DFT results

Within MACE-MPA-0 (machine-learned potential), cubic cesium lead fluoride [Pm-3m, cubic] (+0.75% biaxial strain parallel to (001)) is found to have a lowest zone-centre optic mode frequency (negative when imaginary) of -33.29 cm⁻¹.
CdZrO2Br2 [P4mm] was studied in PBE0@PBE, where its calculated direct band gap equals 3.781 eV.
ω-titanium (at 2 GPa) was studied in DFT-PBE, where its average volume per atom equals 16.8 A^3/atom. Experiment gives Ti (P63/mmc) at ambient pressure a volume of 17.66 Å³/atom (diffraction).
trigonal Hg3STe2 [P3m1, trigonal] ([0001] axis strained by +1.5%, remaining dimensions unchanged) was studied in DFT-PBE, where its calculated band gap equals 0.00 eV.
hexagonal MoS8W3 [P-6m2, hexagonal] (under +0.75% shear between [1-100] and [0001]) was studied in SevenNet-0+D3(BJ) (machine-learned potential), where its strain energy equals 0.047 meV/atom and its shear component of the stress tensor equals 0.117 GPa.
Within DFT-PBE, tetragonal Al2AsP [P-4m2, tetragonal] is found to have a θD from the mean sound velocity of 448.2 K.
orthorhombic AuCoSn8 [C222, orthorhombic] was studied in DFT-PBEsol, where its length of lattice vector a equals 6.408 Å, its cell length b equals 11.31 Å, its unit-cell edge length c equals 6.390 Å, its density ρ equals 8.642 g/cm³, its average nearest-neighbour interatomic distance equals 2.686 Å and its shortest bond length from Sn to its first coordination sphere equals 2.661 Å.
Within DFT-r2SCAN, cubic Ba2O6PbZr [Fm-3m, cubic] is found to have an E_form of -2.81 eV atom⁻¹.
Within r2SCAN+rVV10, cubic C3GeSn4 [P-43m, cubic] (remark: doubtful: it includes the strain energy of another functional's geometry) is found to have an E_form of 0.74 eV atom⁻¹.
Within PBE0@PBE, orthorhombic B2InN3 [Cmc21, orthorhombic] is found to have a calculated direct band gap of 2.772 eV.
zinc-blende cadmium sulfide (+0.75% biaxial strain parallel to (111)) was studied in DFT-PBEsol, where its average volume per atom equals 25.0 A^3/atom. Experimentally, unstrained CdS (F-43m) has a volume of 24.81 Å³/atom (diffraction).
Within PBE+D3(BJ), In4S3Se3 [P2/m] is found to have a bulk modulus B0 of 37 GPa.
Within MACE-MPA-0 (machine-learned potential), NbTiN2 [P4/mmm] is found to have an E_form of -1.35 eV atom⁻¹.
Within DFT-PBE, cubic perovskite cesium magnesium fluoride (lattice parameters set to RbMgF3 values) is found to have an electron effective mass m* of 0.44 mₑ.
trigonal magnesium antimonide [P-3m1, trigonal] was studied in SevenNet-0 (machine-learned potential), where its elastic stiffness constant C44 equals 17.76 GPa, its ν_VRH equals 0.334, its polycrystalline longitudinal sound velocity equals 3.927 km/s, its isotropic aggregate VS equals 1.962 km/s and its θD from the mean sound velocity equals 219.3 K. Experiment gives it a longitudinal speed of sound of 3.794 km/s (polycrystal, resonant ultrasound spectroscopy), a transverse speed of sound of 1.984 km/s (polycrystal, resonant ultrasound spectroscopy) and a Debye temperature of 241 K (single crystal, calorimetric, T^3 term of low-temperature heat capacity).
infinite-layer CaCuO2 was studied in PW91, where its average volume per atom equals 12.0 A^3/atom.
tetragonal NbVZn6 [P4/mmm, tetragonal] was studied in SevenNet-0 (machine-learned potential), where its bulk modulus B0 equals 117 GPa.
orthorhombic Br2CsIPb [Amm2, orthorhombic] (uniaxial [100] strain of +3%) was studied in PET-OMAD-S+D3(BJ) (machine-learned potential), where its strain energy equals 4.448 meV/atom and its uniaxial stress (tension positive) equals 1.132 GPa.
Within HSEsol, cubic tetranickel nitride is found to have a net magnetic moment μ of 0.49 μB/atom.
Within DFT-PBE, tetragonal Ba2O6TiZr [P4/mmm, tetragonal] (+2% equibiaxial strain in (001), other strain components zero) is found to have an average nearest-neighbour interatomic distance of 2.233 Å, a shortest bond length from Ba to its first coordination sphere of 2.954 Å and a first-shell Ba bond distance (max.) of 2.970 Å.
Within rev-vdW-DF2, orthorhombic HfSi4Ta2Zr [Pmm2, orthorhombic] (-1% biaxial strain parallel to (001)) is found to have an average volume per atom of 17.0 A^3/atom.
zinc-blende InP [F-43m] (-2.25% uniaxial strain along [110]) was studied in DFT-PBEsol, where its calculated direct band gap equals 0.488 eV. When unstrained InP (sphalerite, F-43m) is measured, the band gap is 1.35 eV (at Γ).
Within optB88-vdW, monoclinic AuS2Sb [C2/m, monoclinic] (at 1.5 GPa) is found to have a N(EF) of 0.230 states/eV per atom and a Fermi velocity averaged over the Fermi surface of 8.024 10⁵ m/s.
Within MACE-MPA-0 (machine-learned potential), rhombohedral CO8Si3 [R3m, rhombohedral] is found to have an E_form of -2.34 eV atom⁻¹.